DFT results

crystal, symmetry, system, method, remark, top zone-centre optical mode [cm-1], experiment
RuCo2Ni, No. 187, -, PET-OMat-S (machine-learned potential), without LO-TO splitting, 272, -
TiTaC2, No. 123, -, DFT-r2SCAN, without LO-TO splitting, 626, -
rutile GeO2, P42/mnm, "+2% uniaxial strain along [001], other dimensions held", DFT-PBEsol, without LO-TO splitting, 796, "unstrained GeO2 (rutile-type, P42/mnm): highest zone-centre phonon 873 cm⁻¹ (300 K, micro-Raman spectroscopy)"
2H delafossite CuInO2, -, uniaxial strain ε = +3% along [0001], DFT-PBE, without LO-TO splitting, 628, "unstrained CuInO2 (3-layer polytype, R-3m): highest zone-centre phonon 678 cm⁻¹ (powder, Raman)"